Compound	Symmetry	observed	Theory	Remark	Result
NpNaK2F6	P21/c, No. 14	-	r²SCAN+U	-	electric field gradient Vzz at K -1.41 ×10²¹ V/m²; asymmetry parameter of the electric field gradient at K 0.39; magnitude of the K quadrupole coupling constant 2.06 MHz; highest NQR transition frequency for K 1.06 MHz; electric field gradient Vzz at Na 0.158 ×10²¹ V/m²; asymmetry parameter of the electric field gradient at Na 0.76
NpPbF6	Fm-3m, No. 225	-	r2SCAN meta-GGA	-	Np magnetic moment 2.58 Bohr magnetons
K2NiWO2(PO4)2	P41212	-	r²SCAN+U	-	K 3p electron count per atom (filled states) 6.0; VBM-referenced center of mass of the occupied K 3p partial DOS -11.35 eV; Ni 3d electron count per atom (filled states) 8.2; VBM-referenced center of mass of the occupied Ni 3d partial DOS -2.03 eV; W 5d electron count per atom (filled states) 3.0; VBM-referenced center of mass of the occupied W 5d partial DOS -4.54 eV
Y7SiSe5	Cmcm, No. 63	-	r2SCAN meta-GGA	-	⟨q_Bader⟩(Y) 1.54 e; ⟨q_Bader⟩(Si) -2.54 e; ⟨q_Bader⟩(Se) -1.65 e
Pd5Au2Te	I4/mmm	-	r2SCAN meta-GGA	-	Pd 4d electron count per atom (filled states) 9.4; centre of gravity of the occupied Pd 4d states with respect to the Fermi energy -2.57 eV; Au 5d electron count per atom (filled states) 9.7; centre of gravity of the occupied Au 5d states with respect to the Fermi energy -4.09 eV; Te 5s electron count per atom (filled states) 1.7; centre of gravity of the occupied Te 5s states with respect to the Fermi energy -12.65 eV
TiLaSi	P4/nmm, No. 129	-	r2SCAN meta-GGA	With all its spins parallel, the crystal lies 26 meV per spin above this order in r2SCAN, which is far more than in the model. So its spins don't follow the model, and none of these values can be relied on	Curie-Weiss temperature θCW 308 K
β′-AlTiNi2	-	-	r2SCAN meta-GGA	-	orbital-resolved DOS at EF for Ni 3d (eV⁻¹ per Ni atom) 0.78; orbital-resolved DOS at EF for Ti 3d (eV⁻¹ per Ti atom) 1.18; orbital-resolved DOS at EF for Al 3p (eV⁻¹ per Al atom) 0.36
V4Ge2CN	P-3m1, No. 164	-	r2SCAN meta-GGA	-	Im ε_inter at ħω = 3 eV 11; Im ε_inter at ħω = 5 eV 14
Al2CoLa	Cmcm, No. 63	-	r2SCAN meta-GGA	-	spectral reflectance R(λ) at 450 nm 52 %; spectral reflectance R(λ) at 550 nm 52 %; spectral reflectance R(λ) at 633 nm 53 %; spectral reflectance R(λ) at 650 nm 53 %
ZrCuCsTeS2	Cmcm, No. 63	-	r²SCAN+rVV10	-	spectral reflectance R(λ) at 450 nm 38 %; spectral reflectance R(λ) at 550 nm 32 %; spectral reflectance R(λ) at 633 nm 36 %; spectral reflectance R(λ) at 650 nm 36 %
SnGa2Zn2	I4/mmm, No. 139	-	r2SCAN meta-GGA	-	Zn 3d electron count per atom (filled states) 10; centre of gravity of the occupied Zn 3d states with respect to the Fermi energy -7.75 eV; Ga 4s electron count per atom (filled states) 1.4; centre of gravity of the occupied Ga 4s states with respect to the Fermi energy -6.55 eV; Ga 4p electron count per atom (filled states) 2.7; centre of gravity of the occupied Ga 4p states with respect to the Fermi energy -3.77 eV
MnPb2BaSe4	Cmcm, No. 63	-	r²SCAN+rVV10	-	average Bader volume of Ba 28.5 Å3; average Bader volume of Pb 25.5 Å3; average Bader volume of Mn 14.5 Å3; average Bader volume of Se 35.2 Å3
Zr2Pd9In	I4mm	-	r2SCAN meta-GGA	-	Im ε_inter at ħω = 0.5 eV 42; Im ε_inter at ħω = 0.75 eV 29; Im ε_inter at ħω = 1 eV 26; Im ε_inter at ħω = 1.25 eV 29; Im ε_inter at ħω = 1.5 eV 21; Im ε_inter at ħω = 2 eV 33
BiTlBa	P3m1, No. 156	-	r²SCAN+rVV10	-	nearest-neighbour bond length d(Tl–Bi) 3.16 Å; nearest-neighbour bond length d(Ba–Tl) 3.44 Å
ZnIr2Co	R3m, No. 160	-	r2SCAN meta-GGA	metallic, and in good metals electrons carry most of the heat	bulk-to-shear modulus ratio 2.11; longitudinal wave velocity 5.12 km s⁻¹; shear wave velocity 2.76 km s⁻¹; average acoustic velocity 3.08 km s⁻¹; Debye temperature θD 387 K; minimum lattice thermal conductivity 1.1 W/(m K)
IrRb2Te3O12	C2/m, No. 12	-	HSE06 hybrid DFT	-	calculated Eg 1.36 eV
TiAu2Te3	C2/m, No. 12	-	r²SCAN+rVV10	-	rate of change of the band gap with pressure -32.2 meV/GPa; calculated hydrostatic deformation potential of the gap (dE_g/dlnV) 1.58 eV; calculated logarithmic volume derivative of the minimum direct bandgap 0.67 eV; incompressibility K 49.2 GPa
C22H20Mn2N4O12P2	P-1	-	r²SCAN+rVV10	-	ΔHf -0.61 eV/atom
BiIn2Au3	Cmcm, No. 63	-	r2SCAN meta-GGA	-	⟨q_Bader⟩(Au) -0.65 e; ⟨q_Bader⟩(In) 0.74 e; ⟨q_Bader⟩(Bi) 0.48 e
Au8Ag2Cr	P-1, No. 2	-	r2SCAN meta-GGA	-	orbital-resolved DOS at EF for Cr 3d (eV⁻¹ per Cr atom) 0.54; orbital-resolved DOS at EF for Ag 4d (eV⁻¹ per Ag atom) 0.047; orbital-resolved DOS at EF for Au 5d (eV⁻¹ per Au atom) 0.075
NaGeVSe3	P21/m, No. 11	-	r²SCAN+rVV10	-	average spin moment per V atom including induced moments 2 Bohr magnetons
GaBaLiF6	P312, No. 149	-	r2SCAN meta-GGA	-	electron effective mass m* 0.58 mₑ
BiSr3N	P63/mmc, No. 194	BiSr3N (Pm-3m): optical gap 0.89 eV (at an unstated temperature, by diffuse reflectance, on a powder)	r²SCAN+rVV10	-	calculated Eg 0.77 eV
orthorhombic MnFeP	Pnma	-	r2SCAN meta-GGA	-	net magnetization 1.34 T; spin polarization P at the Fermi energy 15 %
Zn4AgMg5	P4/mmm, No. 123	-	r2SCAN meta-GGA	-	hyperbolic spectral bandwidth Δ(ħω) 0.00 eV; average interband ε₂ between 800 and 2500 nm 63
Al4Zn3Ag	C2/m, No. 12	-	r2SCAN meta-GGA	-	average Bader volume of Ag 18.4 Å3; average Bader volume of Zn 15.9 Å3; average Bader volume of Al 14.6 Å3
NbEuNa5P4	Cc, No. 9	-	r²SCAN shifted to the HSE06 gap	-	calculated onset energy in excess of the band gap Eg 0.17 eV; energy at which direct absorption first reaches 10 per micrometre 1.71 eV; linear absorption coefficient (direct transitions, 589 nm) 8.4 per μm; ideal PCE at 0.5 μm absorber thickness (direct transitions only) 27.5 %
C12H12N2O8S	P-1, No. 2	-	r²SCAN+rVV10	-	nearest-neighbour bond length d(H–O) 1.02 Å; nearest-neighbour bond length d(H–N) 1.05 Å; nearest-neighbour bond length d(C–H) 1.08 Å; nearest-neighbour bond length d(C–O) 1.22 Å; first-neighbor distance r(C–C) 1.38 Å; nearest-neighbour bond length d(O–S) 1.46 Å
Sn2Rh3La	P6mm, No. 183	-	r2SCAN meta-GGA	-	nearest-neighbour bond length d(Rh–Sn) 2.66 Å; nearest-neighbour bond length d(La–Rh) 3.03 Å
Mg3Co4Si4	I-43m	-	r2SCAN meta-GGA	-	orbital-resolved DOS at EF for Co 3d (eV⁻¹ per Co atom) 0.58; orbital-resolved DOS at EF for Si 3p (eV⁻¹ per Si atom) 0.29
AgY2F7	R-3m, No. 166	-	r2SCAN meta-GGA	-	⟨q_Bader⟩(Ag) 0.81 e; ⟨q_Bader⟩(Y) 2.42 e; ⟨q_Bader⟩(F) -0.81 e
DyPmNa2Te4	P2/m, No. 10	-	r²SCAN+rVV10	4f levels left out	formation energy relative to the convex hull 2 meV per atom; density 5.66 g/cm^3; formation energy with SOC -1.558 eV/atom